First-principles data

Within DFT-HSE06, Hf(SeO4)2 [P-3m1] is found to have a calculated smallest direct band-gap energy E<sub>g</sub>,dir of 5.90 eV, a bandgap calculated with spin–orbit coupling (SOC) of 5.89 eV and a calculated direct gap E<sub>g</sub>,dir with spin-orbit coupling included of 5.89 eV. Within DFT-HSE06, C<sub>10</sub>H<sub>12</sub>CdN<sub>2</sub>O<sub>8</sub>S<sub>2</sub> [P2<sub>1</sub>/c, No. 14] is found to have a calculated smallest direct band-gap energy E<sub>g</sub>,dir of 5.35 eV and a bandgap calculated with spin–orbit coupling (SOC) of 5.28 eV. Within DFT-HSE06, Sr<sub>2</sub>WO<sub>5</sub> [Cmcm, No. 63] is found to have a calculated smallest direct band-gap energy E<sub>g</sub>,dir of 4.45 eV, a bandgap calculated with spin–orbit coupling (SOC) of 4.27 eV and a calculated direct gap E<sub>g</sub>,dir with spin-orbit coupling included of 4.40 eV. When Sr2WO5 (Pna21) is measured, the band gap is 4.0 eV (powder, UV-vis diffuse reflectance). Within DFT-HSE06, Ba<sub>2</sub>CeNbO<sub>6</sub> [I4/m, No. 87] is found to have a calculated smallest direct band-gap energy E<sub>g</sub>,dir of 2.00 eV. Within DFT-HSE06, Rb2Cd2Si2O7 [P-31m] is found to have a calculated smallest direct band-gap energy E<sub>g</sub>,dir of 4.69 eV and a bandgap calculated with spin–orbit coupling (SOC) of 4.25 eV. Within DFT-HSE06, Rb<sub>2</sub>PmPuO<sub>6</sub> [Fm-3m, No. 225] (remark: 4f levels left out) is found to have a calculated smallest direct band-gap energy E<sub>g</sub>,dir of 3.23 eV. Cs<sub>3</sub>TlCe<sub>2</sub>Se<sub>6</sub> [C2/m, No. 12] was studied in r2SCAN+rVV10, where its calculated smallest direct band-gap energy E<sub>g</sub>,dir equals 0.60 eV and its bandgap calculated with spin–orbit coupling (SOC) equals 0.52 eV. Within r2SCAN+rVV10, Ba<sub>3</sub>Te<sub>2</sub>Se [Immm, No. 71] is found to have a calculated smallest direct band-gap energy E<sub>g</sub>,dir of 2.21 eV and a bandgap calculated with spin–orbit coupling (SOC) of 1.72 eV.